Calculated properties

crystal & space group & expt. & theory & result \\
\hline
Cu1 Li1 O6 Ta2 & R3 & - & r2SCAN & V/N 10.8 A^3/atom \\
RhSbSe3 & Pnma & - & r2SCAN+rVV10 & net spin moment 0.00 μ_B/atom \\
As1 Be1 Ni2 & Pmmn & - & PBE & calculated band gap Eg 0.00 eV \\
Ir5Zn6 & R-3m & - & r2SCAN & E_f -0.20 eV per atom \\
delafossite AgLuO2 & R-3m & - & PBE & E_f -2.24 eV per atom \\
beta-anhydrous magnesium sulfate & - & formation enthalpy -2.22 eV/atom (powder, 298.15 K, HCl solution calorimetry by Ko and Daut) & r2SCAN & E_f -2.12 eV per atom \\
B4 La2 Os2 Rh3 & Fmmm & - & r2SCAN & E_f -0.66 eV per atom \\
La3Co2Si2N3 & I4/mmm & - & r2SCAN & V/N 15.8 A^3/atom \\
GeF2 & P212121 & - & HSE06 & calculated band gap Eg 5.19 eV \\
Ga2 K4 Sb3 Zn3 & P-6m2 & - & r2SCAN+rVV10 & net spin moment 0.00 μ_B/atom \\
Ra2Ba2SbI5 & Immm & - & r2SCAN+rVV10 & calculated smallest direct gap 1.59 eV \\
P1 Zr2 & Pnma & - & r2SCAN & net spin moment 0.00 μ_B/atom \\